Calculated properties

compound & symmetry & system & functional & result & measured \\
\hline
alpha-HNaO & - & compare: structure & PBE against the same structure & ΔE_PBE relative to the trial's reported lower-energy structure -7 meV atom⁻¹ & - \\
CuTiS2 & P-3m1 & - & r²SCAN & V/N 15.3 Å3/atom & - \\
Br₃Tc & No. 70 & - & r2SCAN+rVV10 & V/N 26.1 Å3/atom & Br3Tc (Pmmn): volume 26.39 Å³/atom (149 K, diffraction) \\
AuGaO₂ & No. 166 & - & r2SCAN+rVV10 & magnetic moment 0.00 Bohr magnetons per atom & - \\
Mn₄Pt₅ & No. 139 & - & GGA-PBE & maximum local magnetic moment 3.67 Bohr magnetons; μ0M 0.00 T; magnitude of the spin polarisation of the Fermi-level density of states 0.0 %; min(E_non-FM) − EFM -315 meV per magnetic atom & - \\
ordered Cs₀.₇₅Rb₀.₂₅AlCl₄ & No. 6 & - & r²SCAN & calculated band gap 6.20 eV & - \\
half-Heusler IrSnTi & - & spin-paired calculation & r²SCAN & V/N 19.5 Å3/atom & - \\
Bi₂CdS₄ & No. 12 & - & DD-r2SCANH with spin-orbit coupling & Eg^dir − Eg (DD-r2SCANH) 0.18 eV & - \\